First-principles data

PBEsol predicts that SrAgNiAs2 in I-4m2 (remark: without LO-TO splitting) has a highest Γ-point phonon frequency of 220 cm⁻¹.
MACE-MPA-0 (machine-learned potential) gives CN3VZr3 in Amm2, No. 38 a Hill shear modulus of 120.7 GPa, a VRH Young's modulus of 307.6 GPa, a Poisson's ratio (Voigt–Reuss–Hill average) of 0.274, a polycrystalline P-wave velocity of 7.551 km s⁻¹, a v_t (polycrystal) of 4.213 km s⁻¹ and a Debye characteristic temperature from elastic data of 617.7 K.
PBE predicts that AlCu in R-3m (+2.4% uniaxial strain along [0001]) has a density of electronic states g(E) within roughly 0.2 eV on either side of the Fermi level of 0.306 states/eV per atom and an avg. Fermi velocity v_F of 9.257 10⁵ m/s.
SevenNet-l3i5 (machine-learned potential) predicts that Y3TiN4 in Pm-3m has a formation energy from the elements of -1.54 eV atom⁻¹.
PBE predicts that GaTi2 in P6_3/mmc, No. 194 ([11-20] axis strained uniaxially by +1%) has an average strain perpendicular to the loading direction of -0.275 %.
PBEsol gives Hf3MoN6WZr in R3, No. 146 ((0001) in-plane biaxial strain of +2.4%) a density of electronic states g(E) within roughly 0.4 eV on either side of the Fermi level of 0.441 states/eV per atom, a strain energy E_s of 20.38 meV/atom and a mean in-plane normal stress in the tension-positive convention of 11.50 GPa.
PET-OMat-S (machine-learned potential) gives AlKO6Ti2 in P4/mmm, No. 123 a lowest optical phonon frequency at Γ (imaginary shown as negative) of -340.8 cm⁻¹.
rigid-ion Morse (force field) predicts that rutile O2Sn in P4_2/mnm, No. 136 (Pnnm starting model) has a cell volume per atom of 12.0 A^3/atom. Measurements on it find a volume of 11.91 Å³/atom (diffraction).
PBEsol gives rock-salt GaN in Fm-3m a Debye characteristic temperature from elastic data of 709.4 K. Experimentally, GaN (P63mc) has a Debye temperature of 600 K (298 K).
PBEsol predicts that Ba2ClP in R-3m, No. 166 ([11-20] axis strained uniaxially by +0.8%) (remark: doubtful) has a mean electronic dielectric constant ε_∞ of 5.897 and a n_∞ (orientational average) of 2.428.
SCAN gives Li4O8SeTe in Amm2, No. 38 ((001) in-plane biaxial strain of -1.5%) (remark: doubtful) a hole effective mass (harmonic mean over directions) of 2.278 m₀.
GFN1-xTB (tight binding) predicts that CoSi2 in P-3m1, No. 164 (under 4 GPa pressure) (remark: doubtful: it relaxed to a cell whose proportions differ from the given one's by over 8%) has a cell volume per atom of 13.2 A^3/atom. In experiments on CoSi2 (Fm-3m) at ambient pressure, the volume is 12.87 Å³/atom (diffraction).
vdW-DF-cx predicts that BaBi2Pd2 in P4/mmm, No. 123 (remark: doubtful: it includes the strain energy of another functional's geometry) has a formation energy from the elements of -0.48 eV atom⁻¹.
PBEsol gives C3Hf2Mo in P6_3mc, No. 186 ([11-20] axis strained uniaxially by +4.5%) an average strain perpendicular to the loading direction of -2.317 %.
PBE+U gives EuGeSi3O9 in P-6c2 a cell volume per atom of 12.9 A^3/atom.
r2SCAN+D3(BJ) predicts that AlAs4Ga3 in P-4m2, No. 115 has a cell volume per atom of 22.5 A^3/atom.
PET-OMat-S (machine-learned potential) gives MoNTi in I-4m2, No. 119 ((001) in-plane biaxial strain of -1.6%) a strain energy E_s of 7.056 meV/atom and a mean in-plane normal stress in the tension-positive convention of -6.091 GPa.
MACE-MPA-0+D3(BJ) (machine-learned potential) gives Sn3ZnO4 in Pmm2 (-2.25% biaxial strain in the (001) plane, other dimensions held) a strain energy E_s of 9.363 meV/atom and a mean in-plane normal stress in the tension-positive convention of -3.809 GPa.
PBE predicts that BiNaO8Ti4 in R3m, No. 160 has a magnetization M of 0.15 μB/atom.
r2SCAN gives MgO3Zn2 in P6_3mc, No. 186 (under 3 GPa pressure) a hole effective mass (harmonic mean over directions) of 1.069 m₀.
CHGNet 0.3.0 (machine-learned potential) gives CrSb2 in Pnn2, No. 34 (-3.6% uniaxial deformation along [010], cell otherwise fixed) a strain energy E_s of 7.068 meV/atom and an applied uniaxial stress (σ > 0 for tension) of -2.589 GPa.
PBE gives HfZr2TiSi8 in Cm a distance from zirconium to the closest atom in its first coordination shell of 2.702 Å and a maximum first-shell bond length around zirconium of 3.016 Å.
MACE-MPA-0 (machine-learned potential) gives AlGaIn6N8 in P3m1, No. 156 an incompressibility of 129 GPa.
r2SCAN+rVV10 gives AlGa3P4 in R3m, No. 160 (under 4.5 GPa pressure) a hole effective mass (harmonic mean over directions) of 0.294 m₀.
optB88-vdW predicts that S4SnTa in P-3m1, No. 164 has a cell volume per atom of 21.4 A^3/atom.
HSE06 predicts that BiFe2O6Ti in R3, No. 146 (under 12 GPa pressure) has a magnetization M of 0.10 μB/atom.
MS2 predicts that Ge5Si11 in Pm, No. 6 (remark: doubtful: it includes the strain energy of another functional's geometry) has a formation energy from the elements of 0.03 eV atom⁻¹.
PET-OMAD-S (machine-learned potential) gives K2NiF4-type O4Sr2Ti a lowest optical phonon frequency at Γ (imaginary shown as negative) of 115.0 cm⁻¹.
PBE predicts that K6NbO16Ta in C2, No. 5 ((001) in-plane biaxial strain of -2%) has an electron effective mass of 3.81 m₀.
PBEsol gives InN2Y in C2/m, No. 12 an electron effective mass of 0.10 m₀.
r2SCAN+rVV10 gives Zr2W2C3 in R3m (remark: doubtful: it includes the strain energy of another functional's geometry) a formation energy from the elements of -0.54 eV atom⁻¹.
PBEsol predicts that Ge3V in Pm-3n, No. 223 (+2.4% uniaxial deformation along [111], cell otherwise fixed) has a magnetization M of 0.41 μB/atom.